{"compound": "AuIn₂", "space_group": "Fm3̄m", "system": "-2% uniaxial deformation along [110]", "method": "PBEsol", "dimensionless electron–phonon coupling λel-ph": 0.386, "conduction-electron mean free path at 300 K [nm]": 15.73}
{"compound": "HfIr₃", "space_group": "Pm3̄m", "method": "r2SCAN", "dimensionless electron–phonon coupling λel-ph": 0.351, "conduction-electron mean free path at 300 K [nm]": 9.918}
{"compound": "fcc Ir", "space_group": "Fm-3m", "system": "at 7.5 GPa", "method": "PBEsol", "dimensionless electron–phonon coupling λel-ph": 0.376, "conduction-electron mean free path at 300 K [nm]": 9.925, "measured": "Ir (Fm-3m) at ambient pressure: electron–phonon coupling constant = 0.34 (by McMillan's formula, inverted McMillan formula from Tc and the Debye temperature)"}
{"compound": "bcc K", "system": "(110) biaxial strain, ε = -0.8%", "method": "PBEsol", "dimensionless electron–phonon coupling λel-ph": 0.121, "conduction-electron mean free path at 300 K [nm]": 39.26, "measured": "unstrained K (Im-3m): electron–phonon coupling constant = 0.11 (point-contact (transport-like) lambda, free-electron model, point-contact spectroscopy)"}
{"compound": "fcc Ca", "method": "PBEsol", "dimensionless electron–phonon coupling λel-ph": 0.151, "conduction-electron mean free path at 300 K [nm]": 15.84}
{"compound": "InTe", "space_group": "Fm3̄m", "system": "under an applied pressure of 2 GPa", "method": "PBEsol", "dimensionless electron–phonon coupling λel-ph": 0.551, "conduction-electron mean free path at 300 K [nm]": 8.022, "measured": "InTe (Fm-3m) at ambient pressure: electron–phonon coupling constant = 0.78 (polycrystal, by McMillan's formula, McMillan equation from Tc and calorimetric Debye temperature)"}
{"compound": "Be", "space_group": "P6₃/mmc", "method": "r2SCAN", "remark": "doubtful", "dimensionless electron–phonon coupling λel-ph": 0.171, "measured": "electron–phonon coupling constant = 0.24 (crystalline state)"}
{"compound": "B2 RuGa", "space_group": "Pm-3m", "method": "PBEsol", "dimensionless electron–phonon coupling λel-ph": 0.569, "conduction-electron mean free path at 300 K [nm]": 5.577}
{"compound": "rock-salt YAs", "method": "r2SCAN", "remark": "doubtful", "dimensionless electron–phonon coupling λel-ph": 0.088, "conduction-electron mean free path at 300 K [nm]": 32.27}
{"compound": "AuAlGa", "space_group": "F4̄3m", "system": "SL with (m, n) = (1, 1)", "method": "r2SCAN", "dimensionless electron–phonon coupling λel-ph": 0.442, "conduction-electron mean free path at 300 K [nm]": 14.38}
{"compound": "CsCl-type NiGa", "method": "r2SCAN", "dimensionless electron–phonon coupling λel-ph": 0.475, "conduction-electron mean free path at 300 K [nm]": 9.171}
{"compound": "B2 ZrRu", "system": "under an applied pressure of 8 GPa", "method": "PBEsol", "dimensionless electron–phonon coupling λel-ph": 0.172, "conduction-electron mean free path at 300 K [nm]": 32.05}
{"compound": "rock-salt ZrC", "space_group": "Fm3̄m", "system": "under an applied pressure of 2 GPa", "method": "PBEsol", "dimensionless electron–phonon coupling λel-ph": 0.169, "conduction-electron mean free path at 300 K [nm]": 23.05}
{"compound": "CrB-type NbB", "method": "r2SCAN", "dimensionless electron–phonon coupling λel-ph": 0.253, "conduction-electron mean free path at 300 K [nm]": 16.18}
{"compound": "Nb₃Ag", "space_group": "Cmmm", "method": "PBEsol", "dimensionless electron–phonon coupling λel-ph": 0.470, "conduction-electron mean free path at 300 K [nm]": 6.492}
{"compound": "Nb₃Sb", "space_group": "Pm3̄n", "method": "PBEsol", "dimensionless electron–phonon coupling λel-ph": 0.316, "conduction-electron mean free path at 300 K [nm]": 5.943, "measured": "electron–phonon coupling constant = 0.3 (A15)"}